First-principles data

According to PBEsol, WTiCN (P-3m1) (+0.75% biaxial strain parallel to (0001)) has a N(E_F) of 0.687 states/eV per atom, a strain energy of 1.688 meV atom⁻¹ and a ⟨σ_∥⟩ (tension positive) of 3.740 GPa. At the LDA level, InB5N3P3 (P3m1) shows an enthalpy of formation of -0.42 eV atom⁻¹. According to PBE, ordered Hf0.25Ti0.75O2 (C2/m) (+0.75% strain applied along the [001] axis) has a maximum distance from Ti to its first-shell neighbors of 2.047 Å and a mean strain normal to the load axis of -0.270 %. At the PBEsol level, GdCuSn (P63mc) (+2% uniaxial deformation along [1-100], cell otherwise fixed) shows a largest local spin magnetic moment μ_spin of 7.178 Bohr magnetons. Measurements on unstrained GdCuSn (P63mc) find an ordered moment of 6 μB (polycrystal, for Gd, 4 K, neutron powder diffraction). According to PBE+rVV10L, CdZnPt2F12 (P-1) (-4.5% biaxial strain in (001), no Poisson relaxation) (remark: doubtful) has an effective mass of electrons of 3.22 mₑ. At the PBEsol level, IrRh2NiAl4 (Pmm2) shows a volume of 12.9 Å³ per atom. At the LDA level, YBO3 (Pm-3m) shows an effective mass of electrons of 0.55 mₑ. According to PET-OMat-S (machine-learned potential), Co3Ni5Si3Ge (Pm) (remark: without LO-TO splitting) has a highest optical phonon frequency at Γ of 387 cm^-1. According to PBE, ordered PtGe0.5Si0.5 (P4/mmm) (pressure: 8 GPa) has a lattice parameter a of 2.975 Å, a unit cell dimension c of 6.751 Å, a mass density of 13.64 g cm⁻³ and a mean nearest-neighbor separation of 2.624 Å. At the PBEsol level, Rb4GaVF12 (P-3m1) (+3% strain applied along the [0001] axis) (remark: doubtful) shows a theoretical direct gap E_g,dir of 1.319 eV. At the LDA level, BaZnF4 (R-3m) (pressure: 5 GPa) shows a volume of 13.4 Å³ per atom. In the lab, BaZnF4 (Cmc21) at ambient pressure shows a volume of 14.87 Å³/atom (200 K, diffraction). According to LDA, Ti2NbS2Se4 (P3m1) (using the Ti2VS2Se4 cell parameters) has a density of states within about 0.2 eV of the Fermi energy of 0.431 states/eV per atom.